RPBE run on rock-salt LiBr in Fm-3m finished: calculated Eg = 4.90 eV; vs lab value: band gap 7.6 eV
MACE-MPA-0 (machine-learned potential) run on Ga2AlN3 in P3m1, #156, P3m1 ordering, 33% unlike pairs finished: average volume per atom = 11.4 Å³ per atom